Task: estimate the PBEsol result for InBNP (R3m) (remark: without LO-TO splitting).
Answer: top zone-centre optical mode 953 cm⁻¹

Q: What does MACE-MPA-0 (machine-learned potential) give for Ta4NbV3C4 (Pm) (remark: without LO-TO splitting)?
A: The top zone-centre optical mode is 605 cm⁻¹.

Task: estimate the MACE-MPA-0 (machine-learned potential) result for Mo6CoPt (Pm-3) (remark: without LO-TO splitting).
Answer: top zone-centre optical mode 206 cm⁻¹

Q: What does RPBE give for MgCdS2 (R3m) (+2% biaxial strain in the (0001) plane, other dimensions held) (remark: without LO-TO splitting)?
A: The top zone-centre optical mode is 301 cm⁻¹.

Task: estimate the PET-MAD-S 1.6 (machine-learned potential) result for In3Al3N2Sb4 (P3m1) (remark: without LO-TO splitting).
Answer: top zone-centre optical mode 711 cm⁻¹

Q: What does SevenNet-0 (machine-learned potential) give for InAuO (P4/mmm) (remark: doubtful: it relaxed to a cell whose proportions differ from the given one's by over 8%; without LO-TO splitting)?
A: The top zone-centre optical mode is 129 cm⁻¹.

Q: What does r²SCAN give for AlTaO4 (Cmmm) (remark: without LO-TO splitting)?
A: The top zone-centre optical mode is 862 cm⁻¹.

Q: What does GFN1-xTB (tight binding) give for In3PAs2 (Pmm2) (remark: without LO-TO splitting)?
A: The top zone-centre optical mode is 336 cm⁻¹.

Task: estimate the Tersoff (force field) result for Ge (P43212) (remark: without LO-TO splitting).
Answer: top zone-centre optical mode 292 cm⁻¹
When Ge (diamond, Fd-3m) is measured, the highest zone-centre phonon is 300.6 cm⁻¹ (Raman).

Task: estimate the PBEsol result for SnGe2Si3N8 (C2/m) (+3.6% uniaxial strain along [100], other dimensions held) (remark: without LO-TO splitting).
Answer: top zone-centre optical mode 811 cm⁻¹

Task: estimate the PET-OMat-S (machine-learned potential) result for CdMg3O4 (P-4m2) (remark: without LO-TO splitting).
Answer: top zone-centre optical mode 602 cm⁻¹

Q: What does GFN1-xTB (tight binding) give for WMoS2Se2 (P-6m2) (+1.5% biaxial strain in the (0001) plane) (remark: doubtful: it relaxed to a cell whose proportions differ from the given one's by over 8%; without LO-TO splitting)?
A: The top zone-centre optical mode is 390 cm⁻¹.

Q: What does SevenNet-0 (machine-learned potential) give for Zr3NiSi4 (Pm) (remark: without LO-TO splitting)?
A: The top zone-centre optical mode is 427 cm⁻¹.

Q: What does PBE give for FeCo2 (I4/mmm) (remark: without LO-TO splitting)?
A: The top zone-centre optical mode is 262 cm⁻¹.

Task: estimate the PBEsol result for wurtzite InAs (remark: without LO-TO splitting).
Answer: top zone-centre optical mode 212 cm⁻¹
In the lab, InAs (P63mc) shows a highest zone-centre phonon of 217.2 cm⁻¹ (nanostructure, 78 K, Raman scattering).

Q: What does PBE give for rhombohedral GeSe (R3m) (remark: without LO-TO splitting)?
A: The top zone-centre optical mode is 156 cm⁻¹.
In experiments on GeSe (gamma, hexagonal layered, P63mc), the highest zone-centre phonon is 269 cm⁻¹ (Raman spectroscopy).